DFT results

| compound | space group | theory | V/N [A^3/atom] | expt. |
|---|---|---|---|---|
| AlZn2SrSi | Imm2, #44 | r2SCAN | 19.6 | - |
| Ba6AsS3Br2 | C2/m, #12 | r2SCAN+rVV10 | 34.4 | - |
| CsK2Te2 | P21/m | r2SCAN+rVV10 | 45.9 | - |
| FrLiMgS2 | I-4m2 | r2SCAN+rVV10 | 25.0 | - |
| Tl2Cu2I5 | C2/m | r2SCAN+rVV10 | 35.6 | - |
| W2VTa5 | I4/mmm, #139 | r2SCAN | 17.0 | - |
| UCm4O10 | I4/m, #87 | r2SCAN | 13.2 | - |
| Cu2GeTe3 | Fdd2, #43 | r2SCAN+rVV10 | 26.4 | - |
| Pu3Cr2N6 | I4/mmm, #139 | r2SCAN | 12.2 | - |
| PdAgTe4 | C2/m, #12 | r2SCAN+rVV10 | 25.7 | - |
| Ag2Ca | P6/mmm, #191 | r2SCAN | 23.3 | Ag2Ca (Imma): volume = 23.05 Å³/atom (diffraction) |
| AlFe | R-3m, #166 | r2SCAN | 13.2 | AlFe (Pm-3m): volume = 12.32 Å³/atom (diffraction) |
| AuPd9La2 | P4/mmm, #123 | r2SCAN | 17.6 | - |
| Y2B5 | P2_1/c, #14 | r2SCAN | 12.5 | - |
| Y2ErK3O6 | C2/m, #12 | r2SCAN | 15.9 | - |
| VAg3CsS4 | P-43m, #215 | r2SCAN+rVV10 | 27.2 | - |
| Au2Ag2Ca3 | Cmmm, #65 | r2SCAN | 24.4 | - |
| PtNi2Sc6 | Immm, #71 | r2SCAN | 19.0 | - |
| V2Se3 | C2/m, #12 | r2SCAN+rVV10 | 20.2 | - |
| RbFe3P3O8F6 | C2/c | r2SCAN+U | 13.7 | - |
| Mg4Pt15Sn | P4/mmm | r2SCAN | 15.4 | - |
| Mg14ZnMnO16 | P4/mmm | r2SCAN+U | 9.4 | - |
| HgBiO2Br | P2_1/m, #11 | r2SCAN+rVV10 | 20.4 | - |
| Ag2TlRb2Br7 | I4/mmm, #139 | r2SCAN+rVV10 | 31.8 | - |